First-principles data

CdZn3TeS3 (Amm2) / Stillinger-Weber (force field) / transverse speed of sound in a polycrystal: 2.654 km/s / elastic Debye temperature: 310.6 K
KCdP (No. 194) / r2SCAN+rVV10+SOC / calculated smallest direct gap: 0.754 eV
half-Heusler HfPtGe, at p = 15 GPa / DFT-PBEsol (remark: without LO-TO splitting) / top optical phonon: 211 cm⁻¹
monoclinic InSe (C2/m) / HSE06+D3(BJ) / calculated band gap: 1.7 eV [experimental value: InSe (R3m): band gap 1.26 eV (300 K, Photoluminescence)]
wurtzite InN, -1.5% uniaxial strain parallel to [1-100] / DFT-r2SCAN / energy relative to the unstrained cell: 1.837 meV/atom / uniaxial stress, positive in tension: -2.340 GPa
In2Ga2Sb3As (No. 156), (0001) plane strained biaxially by +3% / DFT-HSE06 / volume: 32 Å³ per atom
β-Ti3Au (No. 223) / LAK / density of states within about 0.4 eV of the Fermi level: 1.022 states/eV per atom
Nb2V3Ni (R-3m) / DFT-PBEsol / bulk modulus: 206 GPa
AuPd2Sn2Sb (No. 166) / PET-OMAD-S (machine-learned potential) / shear modulus (Hill average): 7.52 GPa / Young's modulus (Hill average): 21.94 GPa / elastic constant C11: 108.5 GPa / elastic constant C12: 96.85 GPa / elastic constant C13: 70.61 GPa / elastic constant C33: 112.3 GPa
RbHgBiBr3Cl3 (No. 1) / DFT-PBEsol / lowest optical phonon at the zone centre (negative if imaginary): 21.86 cm⁻¹ / mean electronic relative permittivity: 3.548 / long-wavelength refractive index (mean over directions): 1.884
GeBi4Te7 (No. 164), (0001) plane strained biaxially by -2% / GFN1-xTB (tight binding) / lowest optical phonon at the zone centre (negative if imaginary): -143.9 cm⁻¹
NaGaAs (No. 12), at p = 6 GPa / DFT (LDA) (remark: without LO-TO splitting) / top optical phonon: 295 cm⁻¹
SrGaAlS4 (No. 125) / r2SCAN+rVV10+SOC / volume: 23 Å³ per atom
ScZn2SbO6 (No. 146) / MVS / hole mass (harmonic mean over directions): 3.106 m_e
CaTiNi2 (No. 123) / DFT-r2SCAN / resistivity from phonons at 300 K (in the basal plane): 15.89 μΩ cm / resistivity from phonons at 300 K (along c): 36.61 μΩ cm / electron-phonon coupling constant λ: 0.304 / electrons' mean free path at 300 K: 6.618 nm
La2OTe2 (No. 72) / MACE-MPA-0 (machine-learned potential) (remark: without LO-TO splitting) / top optical phonon: 339 cm⁻¹
SnSi5C6 (No. 156) / MVS / hole mass (harmonic mean over directions): 0.617 m_e
W2Ti4C5Si (No. 156) / DFT-HSE06 / calculated band gap: 0.0 eV
Cd3Mg2SeTe4 (No. 119), at p = 2 GPa / DFT-PBEsol / lowest optical phonon at the zone centre (negative if imaginary): 26.61 cm⁻¹
Cd2HgZn3S6 (P3m1), -2% biaxial strain in the (10-10) plane / DFT-HSE06 / calculated smallest direct gap: 1.905 eV
Ba2HgAsSb (No. 11) / DFT-PBEsol / bulk modulus: 27 GPa
TaNi (No. 63) / DFT (LDA) / density of states within about 0.2 eV of the Fermi level: 0.826 states/eV per atom / mean Fermi velocity: 2.648 10⁵ m/s
MoSe3 (Imma) / DFT (LDA) (remark: without LO-TO splitting) / top optical phonon: 287 cm⁻¹
Ba4SbBr5 (Immm) / DFT-r2SCAN / energy of formation: -2.3 eV per atom